DFT results

Calculations on KNaFeF4 (Amm2) (on the lattice of KNaMnF4) with PBEsol+U yield a net magnetic moment μ of 0.00 Bohr magnetons per atom.

Calculations on Sr2HfRuO6 (C2/m) with vdW-DF-C09 yield a net magnetic moment μ of 0.19 Bohr magnetons per atom.

Calculations on perovskite rubidium manganese fluoride with optB86b-vdW yield a net magnetic moment μ of 0.00 Bohr magnetons per atom.

Calculations on VNiSi (F$\bar{4}$3m) with PBEsol yield a net magnetic moment μ of 0.29 Bohr magnetons per atom.

With HSE06, we obtain for Mn$_2$PCl (Cm) ((001) plane strained biaxially by +1.2%) a net magnetic moment μ of 0.00 Bohr magnetons per atom.

With PBEsol, we obtain for RuPd$_2$Co$_3$Si$_3$ (Amm2) a net magnetic moment μ of 0.26 Bohr magnetons per atom.

With PBE, we obtain for ordered FeGa$_{0.5}$Al$_{0.5}$ (P4/mmm) a net magnetic moment μ of 0.35 Bohr magnetons per atom.

Calculations on Mn$_2$BiCl (P$\bar{6}$m2) with PBE+U yield a net magnetic moment μ of 0.00 Bohr magnetons per atom.

Calculations on NdSe (neodymium monoselenide) (Fm$\bar{3}$m) (keeping the NdTe lattice) with r2SCAN yield a net magnetic moment μ of 1.96 Bohr magnetons per atom.

Calculations on CrCuSeTe (P3m1) with PBEsol yield a net magnetic moment μ of 0.76 Bohr magnetons per atom.

Experimentally, BiFeO3 (perovskite) has a saturation moment per atom of 0.01 μB (in a saturating field, 5 K, weak ferromagnetism of canted antiferromagnet, epitaxial film, SQUID magnetometry). Calculations on BiFeO$_3$ (bismuth ferrite) (R3c) (ferromagnetically ordered) with PBEsol yield a net magnetic moment μ of 0.69 Bohr magnetons per atom.

With WC, we obtain for CuFeP (P$\bar{6}$2m) a net magnetic moment μ of 0.62 Bohr magnetons per atom.

Calculations on Ti$_3$VO$_8$ (C2/m) (+3% axial strain in the [010] direction) with WC yield a net magnetic moment μ of 0.08 Bohr magnetons per atom.

With PBE, we obtain for Sc$_2$Co$_{12}$P$_7$ (P$\bar{6}$) a net magnetic moment μ of 0.23 Bohr magnetons per atom.

With PBE, we obtain for NbCrCSi (R3m) (pressurized to 6 GPa) a net magnetic moment μ of 0.17 Bohr magnetons per atom.

Calculations on W$_3$Mo$_3$Co$_7$ (R3m) with LAK yield a net magnetic moment μ of 0.99 Bohr magnetons per atom.

With HSEsol, we obtain for Pb$_2$NiMoO$_6$ (Fm$\bar{3}$m) a net magnetic moment μ of 0.20 Bohr magnetons per atom.

With r2SCAN, we obtain for BiMn$_5$Ni$_2$O$_{12}$ (Cm) a net magnetic moment μ of 1.10 Bohr magnetons per atom.

With LDA, we obtain for Fe2RuCd (Fm-3m) a net magnetic moment μ of 1.53 Bohr magnetons per atom.

Calculations on NiAgPt$_2$ (R$\bar{3}$m) (keeping the NiAgCu$_2$ lattice) with PBEsol yield a net magnetic moment μ of 0.24 Bohr magnetons per atom.

Calculations on rock-salt CrN (Fm-3m) with PBEsol (remark: not the ground state) yield a net magnetic moment μ of 0.92 Bohr magnetons per atom.

Calculations on Lu2PdNiGe2 (Pmmn) with PBE yield a net magnetic moment μ of 0.00 Bohr magnetons per atom.

Measurements on NiFe (alloy, Fm-3m) find a saturation moment per atom of 1.64 μB (magnetic induction). With LDA, we obtain for L10 NiFe (P4/mmm) a net magnetic moment μ of 1.60 Bohr magnetons per atom.

Calculations on CdFe$_4$O$_7$ (C2/c) with r2SCAN yield a net magnetic moment μ of 0.00 Bohr magnetons per atom.